Q: What does r2SCAN give for Mn2Cs2AsN (#99)?
A: The computed band gap is 0.00 eV.

Task: estimate the r²SCANh result for CsSbF6 (#148).
Answer: computed least direct gap 7.71 eV, density 4.24 g/cm³ and energy above competing phases -101 meV/atom

Q: What does GW (G₀W₀@r²SCAN) give for AuLiI3Br (#7) (start: r²SCAN)?
A: The computed band gap is 1.55 eV.

Q: What does PBE give for BaSbBr (Pnma)?
A: The density is 5.03 g/cm³ and the cohesive energy is 3.44 eV/atom.

Task: estimate the r2SCAN result for CaSnF6 (R-3).
Answer: computed least direct gap 6.70 eV

Q: What does r2SCAN give for Be2IrMn (#225)?
A: The largest atomic moment is 3.35 μB, the magnetisation is 0.00 T, the size of the spin polarisation at Fermi level is 0.0 % and the lead of parallel spins over the best other order is -26.6 meV per magnetic atom.

Task: estimate the r²SCAN+rVV10 result for Mn3SrCsAs3 (#129).
Answer: largest atomic moment 3.91 μB, magnetisation 0.00 T and lead of parallel spins over the best other order -426 meV per magnetic atom

Task: estimate the r²SCAN+D4 result for PClF2 (#62).
Answer: density 2.08 g/cm³ and energy above competing phases 46 meV/atom

Q: What does r2SCAN give for AlBi2O2F5 (#12)?
A: The computed band gap is 3.97 eV.

Task: estimate the HSE06 result for W2V2Ba6O17 (#166).
Answer: computed band gap 4.89 eV

Q: What does PBE give for rock-salt RbBr (Fm-3m)?
A: The volume is 43.2 Å³/atom.
In the lab, it shows a volume of 40.65 Å³/atom (diffraction).

Task: estimate the r2SCAN result for TaI3Br (C2/m).
Answer: electronic permittivity by r2SCAN 6.57

Q: What does r²SCAN+rVV10 give for Hg2P2Se6 (P-31c)?
A: The formation energy is -0.17 eV/atom.

Task: estimate the r²SCAN+rVV10 result for MnO(OH)·H2O (#4).
Answer: largest atomic moment 3.21 μB, magnetisation 0.00 T and lead of parallel spins over the best other order -66 meV per magnetic atom

Q: What does r²SCAN+rVV10 give for Th3Pt3Sb4 (I-43d)?
A: The magnetic moment is 0.00 μB/atom.

Q: What does HSE06 give for PbCaF6 (#63)?
A: The computed band gap is 5.92 eV.